First-principles data

When FeZn2 in Cmcm is calculated with rMS-RPBEl, the net magnetic moment μ is 0.81 μ_B/atom.
We ran DFT-PBEsol on Cd4SnSe5 in I4/mmm (+1% uniaxial strain along [110]) and found that its average DOS within approximately ±0.2 eV of the Fermi level is 0.188 states/eV per atom, its E_strain is 0.555 meV atom⁻¹ and its σ_uniaxial (tensile > 0) is 0.850 GPa.
When Li2AgInCl6 in R3 is calculated with DFT (LDA), the computed direct gap E_g,dir is 2.039 eV.
We ran DFT-PBEsol on Sc2GaN3 in I4/mmm (at 3 GPa) and found that its lowest q = 0 optical phonon frequency ν_opt (minus sign if imaginary) is 79.64 cm⁻¹.
When Cu2InAlO4 in C2/m is calculated with DFT-PBEsol (remark: doubtful), the static relative permittivity is 9.3.
Measurements on unstrained AgInO2 (R-3m) find a volume of 14.63 Å³/atom (diffraction). When delafossite AgInO2 in R-3m (-2.4% uniaxial strain along [1-100]) is calculated with DFT-PBEsol, the mean atomic volume is 14.5 Å³/atom.
We ran DFT-HSE06 on LaNiCu2 in R3m and found that its lowest q = 0 optical phonon frequency ν_opt (minus sign if imaginary) is 63.23 cm⁻¹.
When AgAl2AsTe2 in I-4m2 is calculated with DFT-PBEsol, the electron effective mass is 0.10 m0.
We ran DFT-r2SCAN on Sr2Sb2O2S3 in C2/m (+1.2% biaxial strain in the (001) plane) (remark: without LO-TO splitting) and found that its maximum zone-center phonon frequency (no LO-TO splitting) is 644 cm⁻¹.
We ran DFT-HSE06 on D022 NbPd3 in I4/mmm (-0.5% biaxial strain in the (110) plane) and found that its average DOS within approximately ±0.2 eV of the Fermi level is 0.333 states/eV per atom, its mean Fermi velocity ⟨v_F⟩ is 5.971 10⁵ m/s, its E_strain is 0.931 meV atom⁻¹ and its average in-plane stress (σ_xx + σ_yy)/2 (tensile > 0) is -2.009 GPa.
We ran DFT (LDA) on O3-LiMoO2 (at 6 GPa) and found that its mean atomic volume is 8.3 Å³/atom.
We ran r2SCAN+SOC on TiIrCo2 in P4/mmm and found that its average DOS within approximately ±0.2 eV of the Fermi level is 0.924 states/eV per atom.
We ran DFT-r2SCAN on Fr2AgBiCl6 in Fm-3m and found that its ΔE_f is -1.57 eV atom⁻¹.
We ran DFT-PBEsol on Nb5Mo3 in P4/mmm (+1% biaxial strain in the (100) plane) and found that its mean atomic volume is 16.8 Å³/atom.
When AlIn2Se2P2 in C2/m is calculated with DFT-HSE06, the lowest q = 0 optical phonon frequency ν_opt (minus sign if imaginary) is -98.63 cm⁻¹.
Measurements on SrC2 (I4/mmm) find a volume of 19.09 Å³/atom (diffraction). When strontium dicarbide in C2/m is calculated with PET-MAD-S 1.6+D3(BJ) (machine-learned potential), the mean atomic volume is 19.1 Å³/atom.
When PdAgZnIn in F-43m is calculated with HSE12, the computed band-gap energy is 0.00 eV.
We ran DFT-r2SCAN on Cd3ZnSeTe3 in R3m and found that its computed band-gap energy is 0.88 eV.
When SnGeTiO6 in P312 is calculated with MACE-MPA-0+D3(BJ) (machine-learned potential), the mean atomic volume is 10.6 Å³/atom.
When MgBeSe2 in Cm is calculated with mBEEF (remark: doubtful), the electron effective mass is 0.48 m0.
We ran DFT-r2SCAN on Pt4ZnCuAl2 in Cmmm and found that its K_0 is 212 GPa.
When Cd5SnS4Se2 in P-3m1 is calculated with PET-OMAD-S (machine-learned potential) (remark: without LO-TO splitting), the maximum zone-center phonon frequency (no LO-TO splitting) is 243 cm⁻¹.
When Ta2WPtSe8 in P3m1 is calculated with r2SCAN+rVV10, the average DOS within approximately ±0.4 eV of the Fermi level is 0.503 states/eV per atom.
We ran DFT-HSE06 on In3AlAs2Sb2 in Cmm2 (+1% uniaxial strain along [010], other dimensions held) (remark: without LO-TO splitting) and found that its maximum zone-center phonon frequency (no LO-TO splitting) is 309 cm⁻¹.
When ScGaN2 in Cm (-1% uniaxial strain along [010]) is calculated with DFT-HSE06, the computed direct gap E_g,dir is 3.091 eV, the E_strain is 0.802 meV atom⁻¹ and the σ_uniaxial (tensile > 0) is -2.085 GPa.
Experimentally, AuI (P42/ncm) has a volume of 32.48 Å³/atom (diffraction). We ran vdW-DF3-opt1 on AuI in P-3m1 and found that its mean atomic volume is 30.0 Å³/atom.
When Sr6STeSe4 in C2/m is calculated with DFT-r2SCAN (remark: doubtful), the electron effective mass is 0.39 m0.
We ran DFT-r2SCAN on GdScO2 in R-3m and found that its lowest q = 0 optical phonon frequency ν_opt (minus sign if imaginary) is 80.91 cm⁻¹.
When BaZn2AgSi in I4mm is calculated with DFT-HSE06, the average DOS within approximately ±0.2 eV of the Fermi level is 0.338 states/eV per atom.
We ran DFT (LDA) on K2SnZn2Te4 in C2/m and found that its hole effective mass (harmonic mean over directions) is 0.442 m0.
We ran DFT-PBEsol on ordered CuTe0.5S0.5 in Cmc21 (remark: without LO-TO splitting) and found that its maximum zone-center phonon frequency (no LO-TO splitting) is 304 cm⁻¹.
We ran HISS+SOC on Sr2CuZn in Amm2 and found that its average DOS within approximately ±0.2 eV of the Fermi level is 0.567 states/eV per atom and its mean Fermi velocity ⟨v_F⟩ is 5.070 10⁵ m/s.